Simulation summary

According to DFT (PBE), SbPbS2 in P63/mmc (remark: without LO-TO splitting) has a highest phonon wavenumber at q = 0 (without LO–TO splitting) of 289 cm⁻¹.
At the PBE+D3(BJ) level, PtS$_{4}$Zr in C2/m, #12 ((100) in-plane biaxial strain of -0.75%) shows an average volume per atom of 19.9 Å3/atom.
At the DFT (PBEsol) level, C$_{2}$SiW in P3m1, #156 (P3m1-type order, 38% pairs of dissimilar atoms) shows a N(E) within ~0.4 eV of E$_{F}$ of 0.381 states/eV per atom and an energy relative to the P63mc ordering of -68.64 meV/atom.
At the DFT (r2SCAN) level, InN$_{3}$ScY in C2/m, #12 (C2/m-type order, 57% pairs of dissimilar atoms) shows an average volume per atom of 13.0 Å3/atom.
At the PET-MAD-S 1.6 (machine-learned potential) level, ordered Ga$_{0.5}$Al$_{0.5}$Sb in R3m, #160 (remark: without LO-TO splitting) shows a highest phonon wavenumber at q = 0 (without LO–TO splitting) of 318 cm⁻¹.
According to DFT (PBE), LaCu2Sn2 in P4/nmm (+4.5% uniaxial strain along [001], other dimensions held) has a calculated bandgap energy of 0.00 eV.
At the DFT (PBE) level, CoMnTi$_{2}$ in P4/mmm, #123 shows an a of 2.976 angstrom, a cell length c of 5.920 angstrom, a crystal density of 6.638 g/cc and a ⟨d$_{NN}$⟩ of 2.563 angstrom.
According to DFT (PBE), Co$_{2}$MnNi in Pmma, #51 has an average volume per atom of 11.0 Å3/atom.
At the DFT (PBE) level, O$_{14}$P$_{4}$PbV$_{2}$ in P$\bar{1}$, #2 shows a magnetic moment of 0.19 Bohr magnetons per atom.
According to rVV10, FeGa4 in Im-3m (remark: doubtful: it includes the strain energy of another functional's geometry) has a formation energy per atom of -0.09 eV per atom.
At the PBE+D3(BJ) level, NbS$_{2}$ in P$\bar{3}$m1, #164 shows an average volume per atom of 18.2 Å3/atom.
As measured, unstrained GeO2 (P42/mnm) has a volume of 9.26 Å³/atom (diffraction). At the rigid-ion Morse (force field) level, tetragonal GeO$_{2}$ (under uniaxial strain of -1% in the [100] direction) shows an average volume per atom of 9.4 Å3/atom.
At the hybrid DFT (HSE06) level, Cs$_{2}$F$_{6}$MoZn in Fm$\bar{3}$m, #225 shows a highest spin magnetic moment among all atomic sites of 1.148 Bohr magnetons.
As measured, Li2SrTa2O7 (Cmcm) has an optical gap of 3.9 eV (roughly, at an unstated temperature, by diffuse reflectance, on a powder). At the DFT (r2SCAN) level, Li2SrTa2O7 in I4/mmm (on the lattice of Li2CaTa2O7) shows a calculated E$_{g}$ (direct) of 3.135 eV.
At the PET-MAD-S 1.6 (machine-learned potential) level, matlockite-type CaFI shows a softest optical mode frequency at q = 0 (negative if unstable) of 58.24 cm⁻¹.
At the DFT (PBE) level, Mg2C2O3S3 in C2 shows an a of 8.116 angstrom, a unit-cell edge length b of 7.839 angstrom, a cell length c of 5.845 angstrom, a crystal density of 1.941 g/cc, a ⟨d$_{NN}$⟩ of 1.557 angstrom and a lattice angle β of the conventional cell of 93.93 degrees.